Simulation summary

Pb2Si5C (#35), cell parameters taken from Sn2Si5C | WC | theoretical band gap Eg: 0.00 eV
Cu2RuW (#38) | PET-OMat-S (machine-learned potential) | formation enthalpy: 0.22 eV atom⁻¹
4H-Ge, -2.4% strain along [11-20], no Poisson relaxation | hybrid DFT (HSE06) | lowest zone-center optical phonon frequency (negative if imaginary): 51.65 1/cm
PbHg3ZnS5 (R3m) | r²SCAN+rVV10 | effective mass of electrons: 0.09 m_e
Al6PdCuSr2 (#38) | HSE03 | density of states within about 0.4 eV of the Fermi energy: 0.360 states/eV per atom | maximum phonon frequency at Γ (simulation cell): 311.0 1/cm
In3Ag4Cu (#187) | MS-B86bl (remark: doubtful: it includes the strain energy of another functional's geometry) | formation enthalpy: 0.11 eV atom⁻¹
ordered Ga0.5Al0.5P (#10) | PET-OMAD-S (machine-learned potential) | arithmetic mean of the Voigt and Reuss shear moduli: 39.00 GPa | Hill-averaged Young's modulus: 99.51 GPa | polycrystalline Poisson's ratio ν (Hill average): 0.276 | theoretical Vickers hardness (Hv, empirical model): 5.890 GPa | polycrystalline longitudinal elastic wave velocity vl: 6.269 km/s | isotropic aggregate VS: 3.489 km/s
IrCsTe2 (#166), +2.25% [0001] uniaxial strain | r²SCAN+D3(BJ)-ATM | V/N: 31.0 Å³/atom
ferroelectric NbLiO3 (#161), (0001) plane strained biaxially by +1% | hybrid DFT (HSE06) | theoretical smallest valence-to-conduction band gap at the same k-point: 5.076 eV; vs experiment: unstrained NbLiO3 (R3c): smallest direct gap = 4.12 eV (optical absorption)
ZnLa2N2 (I4/mmm) | PET-MAD-S 1.6 (machine-learned potential) | V/N: 17.7 Å³/atom
LaSi3 (#59) | HSE12s | density of states within about 0.2 eV of the Fermi energy: 0.447 states/eV per atom
Zn2AgHf (#225) | PET-OMat-S (machine-learned potential) | arithmetic mean of the Voigt and Reuss shear moduli: 38.00 GPa | Hill-averaged Young's modulus: 101.8 GPa | elastic constant C11: 134.9 GPa | elastic constant C12: 90.59 GPa | elastic constant C44: 54.51 GPa | polycrystalline Poisson's ratio ν (Hill average): 0.339
SnGe2SiO8 (#65) | PET-OMAD-S (machine-learned potential) | arithmetic mean of the Voigt and Reuss shear moduli: 126.9 GPa | Hill-averaged Young's modulus: 320.6 GPa | polycrystalline Poisson's ratio ν (Hill average): 0.263 | polycrystalline longitudinal elastic wave velocity vl: 8.101 km/s | isotropic aggregate VS: 4.591 km/s | θD from elastic constants: 713.7 K
ZrSrSi2O7 (#63) | SevenNet-l3i5+D3(BJ) (machine-learned potential) | arithmetic mean of the Voigt and Reuss shear moduli: 40.57 GPa | Hill-averaged Young's modulus: 106.7 GPa | polycrystalline Poisson's ratio ν (Hill average): 0.315 | polycrystalline longitudinal elastic wave velocity vl: 6.151 km/s | isotropic aggregate VS: 3.199 km/s | θD from elastic constants: 450.8 K
AlGaSeS (#156), (0001) plane strained biaxially by -2% | PET-OMAD-S+D3(BJ) (machine-learned potential) | V/N: 20.9 Å³/atom
LaY3O6 (R3) | DFT (PBEsol) (remark: without LO-TO splitting) | top zone-centre optical mode: 580 1/cm